Simulation summary

| Compound | Space group | System | Method | Remark | Result | experiment |
|---|---|---|---|---|---|---|
| MoCrB8 | C2/m | under uniaxial strain of -1.6% in the [010] direction | PET-OMat-S (machine-learned potential) | - | volume 7.9 A^3/atom | - |
| Pt4GeV | P-6m2 | biaxially strained by -1.2% in the (0001) plane | GGA-PBEsol | - | net magnetic moment μ 0.22 μB per atom | - |
| ordered In0.5Al0.5N | P3m1 | - | HSE | - | calculated min. direct gap 2.053 eV | In0.5Al0.5N (alloy, wurtzite, P63mc): optical gap = 2.56 eV (film, sputtered on sapphire, degenerate n-type 10^20-10^21 cm-3, Burstein-Moss shifted) |
| Ag4CuNiSn2 | Pmm2 | - | r²SCAN | - | density of states within about 0.2 eV of the Fermi energy 0.327 states/eV per atom | - |
| SrSnS3 | R3m | - | HSE06@PBE | - | calculated E_gap 0.68 eV | - |
| ordered Mg0.5Zn0.5ZrO3 | Cm | - | MACE-MPA-0 (machine-learned potential) | - | ΔHf -2.86 eV atom⁻¹ | - |
| ordered Mg0.5Cd0.5Te | P3m1 | biaxially strained by -1.5% in the (0001) plane | GGA-PBEsol | - | conduction-band effective mass 0.11 m_0 | - |
| LuGaAlN3 | Imm2 | - | PBE0@PBE | - | calculated min. direct gap 3.391 eV | - |
| TaMoTe4 | - | freestanding sheet, under an in-plane biaxial strain of +1% | GGA-PBEsol | - | density of states within about 0.2 eV of the Fermi energy 0.744 states/eV per atom | - |
| wurtzite LiCl | - | - | PBE0@PBE | - | calculated min. direct gap 8.087 eV | LiCl (NaCl structure, Fm-3m): band gap = 9.4 eV |
| HfZrS4 | P-3m1 | -4.5% uniaxial strain along [1-100] | PBE+D3(BJ) | - | a-axis length 3.504 Å; lattice constant c 23.07 Å; D_calc 5.242 g/cm³; ⟨dNN⟩ 2.512 Å; shortest bond length from Zr to its first coordination sphere 2.520 Å; longest Zr–neighbour distance in the first coordination sphere 2.553 Å | - |
| Ba2RuSnO6 | P4/mmm | - | revTPSS | - | calculated E_gap 0.00 eV | - |
| BaSeO | Cc | - | MACE-MPA-0 (machine-learned potential) | doubtful: it relaxed to a cell whose proportions differ from the given one's by over 8% | Hill shear modulus 15.36 GPa; Hill Young's modulus EH 40.33 GPa; Poisson's ratio (Voigt–Reuss–Hill average) 0.313; polycrystalline longitudinal elastic wave velocity vl 3.407 km/s; transverse acoustic velocity vT in polycrystalline form 1.778 km/s; Debye temperature derived from elastic moduli 198.8 K | - |
| Nb6FeCo6Zn16 | Fm-3m | - | GGA-PBE | - | maximum site-projected spin moment 2.250 μB | - |
| GaP | Pa-3 | - | PET-OMat-S (machine-learned potential) | - | compression modulus 71 GPa | GaP (F-43m): bulk modulus = 88.7 GPa |
| Hf3NiSi4 | Pm | biaxially strained by +1.5% in the (010) plane | GGA-PBE | - | density of states within about 0.2 eV of the Fermi energy 0.530 states/eV per atom | - |
| alpha′-Ag3In | - | - | LAK | - | volume 20.5 A^3/atom | volume = 17.79 Å³/atom (diffraction) |
| Al7P3As4 | C2 | +1% biaxial strain in the (001) plane | GGA-PBE | - | calculated min. direct gap 1.734 eV | - |
| GdCu5 | P6/mmm | +2% biaxial strain in the (0001) plane | MACE-MPA-0 (machine-learned potential) | - | volume 15.7 A^3/atom | unstrained GdCu5 (P6/mmm): volume = 14.96 Å³/atom (diffraction) |
| Sc2AlRuO6 | R3 | - | SevenNet-0 (machine-learned potential) | - | compression modulus 187 GPa | - |
| CuGaO2 | Cmc21 | +0.5% biaxial strain in the (001) plane | rev-vdW-DF2 | - | total energy per atom referenced to zero strain 0.311 meV per atom; average in-plane stress (tensile positive) 1.007 GPa | - |
| SrSnO3 | Cmcm | - | HSE06@PBE | - | calculated E_gap 3.70 eV | SrSnO3 (Pnma): band gap = 3.9 eV (powder, 295 K, UV-Vis-NIR reflectance) |
| GeSb2Se4 | I-4m2 | 6 GPa | LDA | - | volume 22.9 A^3/atom | - |
| Li2PNbS6 | R3 | under uniaxial strain of +2% in the [1-100] direction | PBE+D3(BJ) | - | calculated E_gap 0.73 eV | - |